Simulation summary

- α-germanium selenide (space group Pnma), isolated sheet, 2L: HSE06 electron affinity 3.33 eV [measured: GeSe (Pnma): electron affinity 4.27 eV (ionisation energy less the band gap)]
- (11-20)-oriented AlBN2 surface (space group P3m1), thickness t = 8.6 Å: GGA-PBEsol electron affinity 2.46 eV
- (110)-oriented Cs2F6MoTl surface (space group Fm-3m), thickness t = 13.5 Å: r²SCAN electron affinity 1.79 eV
- (010)-oriented Ga3InN4 surface (space group Cm), thickness t = 8.2 Å: optB86b-vdW electron affinity 4.66 eV
- Mg5Zn2O7 (space group C2/m), (001) surface, 13.2 Å film: GGA-PBE electron affinity 2.46 eV
- SnSSe (space group P3m1), sheet, 2 layers: r2SCAN+D3(BJ) electron affinity 5.46 eV
- zinc-blende HgSe (space group F-43m), (110) surface, 17.4 Å film: SCAN electron affinity 5.22 eV
- (111)-oriented diamond cubic silicon surface, d_slab = 12.6 Å, hydrogen termination: WC electron affinity 3.86 eV
- (100)-oriented AgBiCl2S surface (space group Cmcm), thickness t = 8.0 Å: GGA-PBEsol electron affinity 4.34 eV
- Zr3Se2S4, sheet: HSE03 electron affinity 5.08 eV
- (110)-oriented Hg2SSe surface (space group Pmc21), thickness t = 7.4 Å: GGA-PBEsol electron affinity 4.82 eV
- (11-20)-oriented CIn2S surface (space group P3m1), thickness t = 7.6 Å: GGA-PBEsol electron affinity 4.47 eV
- (110)-oriented AgCl2Na surface (space group P4/mmm), thickness t = 8.3 Å: LDA electron affinity 4.16 eV
- (110)-oriented cubic potassium borohydride surface (space group F-43m), thickness t = 4.7 Å: r²SCAN electron affinity 0.78 eV
- InBAsP (space group Pmn21), (100) surface, 5.5 Å film: HSE06@PBE electron affinity 4.58 eV
- In2SeS (space group R3m), sheet, 2 layers: PBE+D3(BJ) (remark: doubtful) electron affinity 4.52 eV
- Bi2GaSbTe6 (space group Cm), isolated sheet, 1-layer: rev-vdW-DF2 (remark: doubtful) electron affinity 5.07 eV
- (11-20)-oriented BrCl3Li4 surface (space group R-3m), thickness t = 3.7 Å: GGA-PBE electron affinity 1.92 eV
- (10-10)-oriented 4H-silicon carbide surface, d_slab = 8.0 Å, hydrogen termination: HSE06@PBE electron affinity 1.87 eV
- (100)-oriented AlGa2P3 surface (space group I-4m2), thickness t = 3.9 Å: GGA-PBE electron affinity 3.67 eV
- (11-20)-oriented AgCl2Li surface (space group R-3m), thickness t = 5.6 Å: PBE0@PBE electron affinity 2.37 eV
- palladium ditelluride (PdTe2) (space group Pa-3), (001) facet, thickness t = 6.6 Å: GGA-PBE electron affinity 4.63 eV
- bismuth oxyselenide (Bi2O2Se) (space group I4/mmm), (101) facet, thickness t = 7.4 Å: revPBE+D3(BJ) electron affinity 2.64 eV
- (001)-oriented B1 potassium iodide surface, thickness t = 17.5 Å: SCAN electron affinity 1.27 eV [measured: KI (Fm-3m): electron affinity 1.1 eV]